Calculated properties

Crystal  Symmetry  Case  Functional  Remark  Result  measured
Eu2SnSeTe2  Immm  -  DFT-PBEsol  -  cell volume per atom 30.7 Å³/atom  -
SnSi₆CGe₆  #8  -  SCAN  doubtful: it includes the strain energy of another functional's geometry  E_f 0.17 eV per atom  -
La2YMn4Sn4  Immm  at 2 GPa  DFT-r2SCAN  not the ground state  near-Fermi-level density of states (DOS, window half-width ≈ 0.4 eV) 0.700 states/eV per atom; spin polarization near EF -64.12 %; maximum site-projected spin moment 4.071 μB  -
Sn2Si4C5Ge  Pmm2  at 15 GPa  PET-OMat-S (machine-learned potential)  -  cell volume per atom 12.5 Å³/atom  -
PdSnSe₃  #12  -  DD-RSH-CAM  -  theoretical lowest direct bandgap 1.811 eV  -
dry ice (carbon dioxide)  -  at p = 3 GPa  r2SCAN+D3(BJ)  -  cell volume per atom 11.8 Å³/atom  CO2 (Pa-3) at ambient pressure: volume 14.82 Å³/atom (150 K, diffraction)
1T-platinum ditelluride  -  biaxial ε∥ = +2%, (0001) plane  HSE12s  -  near-Fermi-level density of states (DOS, window half-width ≈ 0.2 eV) 0.324 states/eV per atom; mean Fermi velocity ⟨vF⟩ 5.391 10⁵ m/s  -
ordered Ga₀.₄Al₀.₆P  #8  +1.5% uniaxial deformation along [100], cell otherwise fixed  DFT-PBEsol  -  strong-absorption onset (α = 10 μm⁻¹) 2.888 eV; reflectance R at λ = 589 nm 31.89 %; refractive index n (λ = 589 nm) 3.595; optical extinction coefficient at a wavelength of 589 nm 0.013; refractive index n (λ = 193 nm) 1.181; optical extinction coefficient at a wavelength of 193 nm 2.724  -